Simulation summary

ordered Sc0.4In0.4Ga0.2N in No. 160, biaxially strained by +1.5% in the (0001) plane / TPSS / CBM effective mass: 0.20 mₑ
VW3 in No. 65, biaxially strained by -0.5% in the (001) plane / r²SCAN / density of states N(E) averaged over approximately EF ± 0.2 eV: 0.445 states/eV per atom
willemite-II silicon nitride in No. 220, uniaxially strained by -1.5% along [001] / non-SCC DFTB (tight binding) / atomic volume: 9.5 Å³/atom; vs measured: unstrained Si3N4 (P63/m): volume = 10.40 Å³/atom (295 K, diffraction)
In3PAs2 in No. 156, ordered P3m1 structure with 33% unlike-atom pairs / GGA-PBE (remark: doubtful: it includes the strain energy of another functional's geometry) / relative energy vs. P63mc ordering: -0.016 meV per atom
BaSi6N8 in No. 44, biaxially strained by -0.5% in the (100) plane / MACE-MPA-0 (machine-learned potential) / atomic volume: 12.2 Å³/atom
CoNiGe2 in No. 4 / r²SCAN / computed band gap: 0.00 eV
HfSnSSe3 in P3m1, +1.5% biaxial strain in the (0001) plane / GGA-PBE / computed minimum vertical band gap: 1.052 eV
PtAu in Pm-3m / MACE-MPA-0 (machine-learned potential) / atomic volume: 17.0 Å³/atom
Sc4Mn2Pb5 in No. 72 / GGA-PBE / magnetization M: 0.58 Bohr magnetons per atom
Mo4Ag in No. 69 / EAM (force field) / Voigt–Reuss–Hill shear modulus: 87.36 GPa / VRH-averaged elastic modulus E: 228.4 GPa
HfAgGa2 in No. 123, biaxially strained by +3% in the (001) plane / SevenNet-0 (machine-learned potential) / energy difference ΔE with respect to the unstrained lattice: 8.314 meV per atom / average in-plane normal stress (+ tensile, − compressive): 2.328 GPa
SnGe3 in P-3m1, +1.6% biaxial strain in the (0001) plane / GFN1-xTB (tight binding) (remark: without LO-TO splitting) / top zone-centre optical mode: 232 cm-1
Sn2CGe in No. 160 / PET-MAD-S 1.6 (machine-learned potential) / Voigt–Reuss–Hill shear modulus: 37.25 GPa / VRH-averaged elastic modulus E: 95.36 GPa / stiffness matrix element C11: 120.8 GPa / stiffness matrix element C12: 39.94 GPa / stiffness matrix element C13: 43.41 GPa / stiffness matrix element C33: 161.8 GPa
Nb3Tl in Pm-3n / PET-OMAD-S (machine-learned potential) / formation energy from the elements: 0.15 eV atom⁻¹
PbBi2HfO6 in No. 25 / SevenNet-0 (machine-learned potential) / atomic volume: 17.8 Å³/atom
MgCuZn4O6 in No. 156, biaxially strained by +3% in the (0001) plane / GGA-PBE / atomic volume: 12.6 Å³/atom
HfV3O8 in No. 71 / GGA-PBE / volumetric mass density: 5.961 g/cm^3 / average nearest-neighbor distance ⟨dNN⟩: 1.945 Å / lattice constant a: 5.927 Å / length of lattice vector b: 6.526 Å / lattice constant c: 6.615 Å / mean distance d_avg of the 6 nearest atoms from the V site: 1.946 Å
ScPb2SbO6 in No. 123, ordered P4/mmm structure with 33% unlike-atom pairs / PBE0 / computed band gap: 3.48 eV
ZnCdGa4Se8 in C2 / PET-OMat-S+D3(BJ) (machine-learned potential) / Voigt–Reuss–Hill shear modulus: 23.08 GPa / VRH-averaged elastic modulus E: 58.11 GPa / Poisson's ratio νH in the Hill approximation: 0.259 / polycrystalline longitudinal sound velocity: 3.680 km/s / transverse wave speed cT in a polycrystalline solid: 2.100 km/s / Debye temperature derived from elastic moduli: 238.7 K
MoSTe in No. 156 / LAK / density of states N(E) averaged over approximately EF ± 0.4 eV: 0.112 states/eV per atom
ordered ZnTe0.5Se0.5 in No. 115, biaxially strained by -1% in the (100) plane / PET-MAD-S 1.6 (machine-learned potential) / energy difference ΔE with respect to the unstrained lattice: 1.746 meV per atom / average in-plane normal stress (+ tensile, − compressive): -1.084 GPa
wurtzite BP in P63mc, -1% biaxial strain in the (0001) plane / GFN1-xTB (tight binding) / atomic volume: 11.8 Å³/atom; vs measured: unstrained BP (F-43m): volume = 11.68 Å³/atom (diffraction)
ordered Si0.5Ge0.5O2 in No. 4, biaxially strained by -3% in the (001) plane / GGA-PBE / d_max from Si to its first coordination shell: 1.639 Å / strain perpendicular to the (001) plane: 1.368 %
HfZrTiN3 in P3m1, +1.5% biaxial strain in the (0001) plane / PET-OMAD-S (machine-learned potential) / atomic volume: 11.0 Å³/atom